Computed values

* RbBi2 (space group Fd-3m): revTPSS calculated energy gap 0.00 eV [expt.: band gap = 0 eV (a metal, no gap)]
* PdFe2CoNi8 (space group P4/mmm): MACE-MPA-0 (machine-learned potential) (remark: without LO-TO splitting) ω_max(Γ) 256 cm-1
* Si3N4 (space group I-43d), constrained to the Ge3N4 lattice: SevenNet-0+D3(BJ) (machine-learned potential) lowest q = 0 optical phonon frequency ν_opt (minus sign if imaginary) 258.0 cm-1
* ordered Au2Sn0.5Si0.5Sb2 (space group Amm2): DFT-PBEsol volume 23.4 A^3/atom
* AlB4N5 (space group Cm), under 12 GPa: rev-vdW-DF2 longest Al bond length in the first coordination shell 1.816 Å, relative volume change -14.69 %
* V4CN3 (space group P3m1), under uniaxial strain of -1.5% in the [11-20] direction: LAK DOS within ~0.2 eV of EF 0.606 states/eV per atom
* ZnSiN2 (space group P3m1): PET-OMAD-S (machine-learned potential) volume 10.5 A^3/atom
* SnZnSe2 (space group P4mm), constrained to the SnZnS2 lattice: vdW-DF-cx DOS within ~0.2 eV of EF 0.293 states/eV per atom, average vF 4.994 10⁵ m/s
* ordered PbZr0.5Hf0.5O3 (space group Pmm2): MACE-MPA-0 (machine-learned potential) volume 14.9 A^3/atom
* GaAlAsSb (space group P3m1): DFT-PBE (remark: without LO-TO splitting) ω_max(Γ) 310 cm-1
* Li2MnO2 (space group P-3m1): HSE03 calculated energy gap 3.64 eV
* Li2IrFeO4 (space group R-3m): MACE-MPA-0 (machine-learned potential) lowest q = 0 optical phonon frequency ν_opt (minus sign if imaginary) -34.19 cm-1
* BiSb3Se6, atomically thin sheet: AM05 electron affinity χ 4.84 eV
* hexagonal WO3 (space group P6/mmm): GW (G0W0@PBE) calculated energy gap 1.06 eV [expt.: WO3 (hexagonal, P6/mmm): band gap = 2.74 eV (nanostructure, UV-vis diffuse reflectance)]
* TaVRe (space group Imma), under uniaxial strain of +2% in the [001] direction: DFT-PBEsol longest Re bond length in the first coordination shell 2.556 Å, mean lateral strain ε_lat -0.752 %
* Mn4ZnO8 (space group C2/m), +0.8% equibiaxial strain in (001): DFT-PBE longest O bond length in the first coordination shell 2.199 Å, perpendicular strain ε⊥ along the (001) normal -0.591 %
* TiW2NbO8 (space group P2/m), (010) in-plane biaxial strain of +3%, no out-of-plane cell relaxation: DFT-PBEsol average nearest-neighbor distance 2.013 Å, smallest first-neighbour distance of titanium 1.993 Å, longest Ti bond length in the first coordination shell 2.098 Å
* SrO2 (space group I4/mmm): PET-MAD-S 1.6 (machine-learned potential) volume 14.0 A^3/atom [expt.: volume = 13.76 Å³/atom (diffraction)]
* WNbTe4, atomically thin sheet, strained +1% along both in-plane axes: DFT (LDA) DOS within ~0.2 eV of EF 0.446 states/eV per atom
* Co3Pd (space group Imm2), (010) in-plane biaxial strain of -3.6%, no out-of-plane cell relaxation: MEAM (force field) ΔE vs. the undeformed cell 72.79 meV per atom, mean biaxial stress (tension positive) -29.31 GPa
* ordered Hg0.5Zn0.5Te (space group P3m1), under uniaxial strain of +1.5% in the [0001] direction: DFT-PBE (remark: without LO-TO splitting) ω_max(Γ) 156 cm-1
* NaBiGe2P4 (space group I-4): DFT-PBE a-axis lattice constant 6.521 Å, lattice parameter c 9.070 Å, theoretical density 4.315 g/cm3, average nearest-neighbor distance 2.459 Å
* ordered Ba0.8Sr0.2ZrO3 (space group Cmmm), +2.25% equibiaxial strain in (001): rigid-ion Morse (force field) ΔE vs. the undeformed cell 18.10 meV per atom, mean biaxial stress (tension positive) 8.252 GPa
* La7Ni3 (space group P63mc), (10-10) in-plane biaxial strain of +2%, no out-of-plane cell relaxation: WC calculated energy gap 0.00 eV [expt.: unstrained La7Ni3 (hexagonal, P63mc): band gap = 0 eV (a metal, no gap)]